Simulation summary

GaInN2 (R3m, No. 160), +1% uniaxial strain along [0001], other dimensions held / HSE06@PBE / calculated Eg: 1.11 eV [observed: In0.5Ga0.5N (alloy, wurtzite, P63mc): band gap 1.75 eV (film, 295 K, optical absorption)]
As2In4PSb (Aem2, No. 39) / vdW-DF-cx (remark: doubtful: it includes the strain energy of another functional's geometry) / enthalpy of formation: -0.14 eV per atom
BiInPd4 (P-6m2, No. 187), at 8 GPa / DFT-PBE / unit-cell edge length a: 4.590 Å / unit-cell edge length c: 5.611 Å / density ρ: 12.16 g cm⁻³ / mean distance to the closest neighbouring atom: 2.686 Å / mean distance between the Pd site and its first-shell neighbors: 2.926 Å
wurtzite MgO (P63mc), +1% biaxial strain in the (11-20) plane / DFT (LDA) / orientationally averaged effective hole mass (harmonic average): 0.994 mₑ
Al3O6Y (R3, No. 146) / HSE06@PBE / calculated minimum direct energy gap: 6.716 eV
Co9Mg5P7 (P-6, No. 174) / DFT-PBEsol / unit-cell edge length a: 9.090 Å / unit-cell edge length c: 3.571 Å / density ρ: 5.645 g cm⁻³ / mean distance to the closest neighbouring atom: 2.275 Å
Bi2NbTa (C2, No. 5) / DFT-PBEsol / cell volume per atom: 22.7 A^3/atom
AlPb6SnZr10 (P-31m, No. 162) / DFT (r2SCAN) / cell volume per atom: 22.7 A^3/atom
BiLi2O6P (R3, No. 146) / DFT-PBEsol / density ρ: 5.669 g cm⁻³ / mean distance to the closest neighbouring atom: 1.832 Å / unit-cell edge length a: 5.067 Å / unit-cell edge length c: 13.82 Å / avg. NN distance at the P site (6 neighbors): 1.738 Å
FeNi3 (R-3m, No. 166) / DFT-PBEsol / unit-cell edge length a: 2.458 Å / unit-cell edge length c: 24.19 Å / density ρ: 9.131 g cm⁻³ / mean distance to the closest neighbouring atom: 2.458 Å / shortest Fe nearest-neighbour distance: 2.458 Å / maximum distance from Fe to its first-shell neighbors: 2.463 Å
GaMn3P (Pm-3m, No. 221) / DFT-PBE (remark: not the ground state) / DOS spin polarization near EF: -27.10 % / elastic constant C11: 136.7 GPa / elastic constant C12: -27.51 GPa / elastic constant C44: -8.27 GPa / highest spin moment of any atom: 3.023 μB
LaNaO6Ru2 (I-42m, No. 121) / DFT-PBE / unit-cell edge length a: 5.477 Å / unit-cell edge length c: 7.969 Å / density ρ: 6.391 g cm⁻³ / mean distance to the closest neighbouring atom: 2.089 Å